{"compound": "MnFeGa2(111) slab", "space_group": "P4/mmm", "method": "r2SCAN meta-GGA", "work function φ [eV]": 4.61}
{"compound": "lithium thioindate (LiInS2)", "space_group": "Pna21", "method": "r2SCAN+rVV10", "volume per atom [A^3/atom]": 22.5, "experiment": "volume 22.43 Å³/atom (diffraction)"}